r2SCAN+D3(BJ) predicts that a sheet of BiIn2SbTe6 (Pm) (2-layer stack) has a calculated E_g of 0.2 eV.
vdW-DF3-opt1 gives Sb2Sc2Se3Te3 (Cm) a calculated E_g of 0.6 eV.
HSE06 gives the La-Pd-Zn compound La3PdZn (C2/m) a calculated E_g of 0.0 eV.
r²SCAN predicts that the thallium hafnium selenide Tl2HfSe3 (P21/m) has a calculated E_g of 0.8 eV.
rSCAN gives LaBiO4 (C2/c) a calculated E_g of 1.6 eV.
LDA predicts that the potassium thallium iodide KTlI2 (R-3m) has a calculated E_g of 2.7 eV.
optPBE-vdW gives the (100) surface of lanthanum scandium bismuth phosphide La2Sc2Bi2P (I4/mmm) (12.1 Å thin film) a calculated E_g of 0.0 eV.
PBEsol predicts that orthorhombic Cu2GeSe3 (Imm2) has a calculated E_g of 0.0 eV. Measurements on it find a band gap of 0.8 eV.
HISS gives Cl2ILi2Tl (I-42m) a calculated E_g of 4.2 eV.
r2SCAN+rVV10 gives the (110) surface of BC3Sc3 (P4/mmm) (4.7 Å thin film) (remark: doubtful: the gap is so narrow that the bands may be crossed or inverted) a calculated E_g of 0.1 eV.
HSE06 predicts that the (001) surface of Ca2CdO3 (Immm) (10.0 Å film) has a calculated E_g of 2.6 eV.
HSE06 gives the bismuth indium oxide BiInO3 (R3c) a calculated E_g of 4.4 eV.
HISS gives a (100) film of BiBrMgS2 (with a thickness of about 13 Å, orientation given in the ordered crystal's own axes) a calculated E_g of 2.3 eV.
HSE06 gives the (100) surface of Ca-Pd-In compound CaPd4In2 (I4/mcm) (7.9 Å thin film) a calculated E_g of 0.0 eV.
LDA gives the (001) surface of PPdS (P213) (8.7 Å thin film) a calculated E_g of 0.0 eV. Experiment gives bulk PPdS (Pbcn) an optical gap of 1.38 eV (single crystal, 298 K, optical transmission).
HSE06 gives the (010) surface of Al2In2PSb3 (Cm) (10.9 Å thin film) a calculated E_g of 1.3 eV.
HISS predicts that the (11-20) surface of indium tin bromide InSnBr3 (R3c) (4.0 Å thin film) has a calculated E_g of 3.9 eV.
HISS+SOC gives the Ta-Cr compound Ta3Cr (P4/mmm) a calculated E_g of 0.0 eV.
HSE06+D3 predicts that Bi2BrI3La2O4 (I4mm) has a calculated E_g of 2.7 eV.
PBEsol predicts that the (100) surface of sodium gold oxide NaAuO2 (Cmcm) (9.0 Å thin film) has a calculated E_g of 0.6 eV.
PBEsol gives the (11-20) surface of Ca4ClIN2 (R-3m) (7.4 Å thin film) a calculated E_g of 1.3 eV.
optB88-vdW gives the V-Co compound V3Co (Pm-3n) a calculated E_g of 0.0 eV.
HSE06 predicts that a (001) film of Mg-Pd-In compound Mg3PdIn (~9 Å thick, indexed on the ordered crystal's axes, outermost In replaced by Al) has a calculated E_g of 0.0 eV.
PBEsol predicts that the (110) surface of Ti-Ru-Ga compound Ti4Ru5Ga (P4/mmm) (6.5 Å thin film) has a calculated E_g of 0.0 eV.
HSE06 predicts that a (001) film of Pb2RuBiO6 (about 8 Å thick (on the ordered crystal's own axes)) (remark: not the ground state; doubtful) has a calculated E_g of 1.5 eV.
HSE06 predicts that the (001) surface of scheelite-type BiF4Li (11.2 Å thin film) has a calculated E_g of 6.0 eV.
HSEsol gives the (001) surface of zirconium platinum germanide ZrPtGe (Pnma) (15.3 Å thin film) a calculated E_g of 0.0 eV.
PBEsol+SOC predicts that CoNi2 (Immm) has a calculated E_g of 0.0 eV.
HSE06 gives GeRu2Si (P21) a calculated E_g of 0.7 eV. In the lab, RuSi0.5Ge0.5 (alloy, P213) shows a band gap of 0.2 eV (electrical transport).
PBEsol predicts that the (110) surface of Co-Ni compound CoNi3 (P4/mmm) (5.2 Å thin film) has a calculated E_g of 0.0 eV.
HSE06 predicts that ilmenite-type O3SnZn (R-3) has a calculated E_g of 3.4 eV. In experiments on it, the optical gap is 3.7 eV (at an unstated temperature, by optical absorption).
DD-RSH-CAM gives F10Ga2GePb (C2) a calculated E_g of 7.4 eV.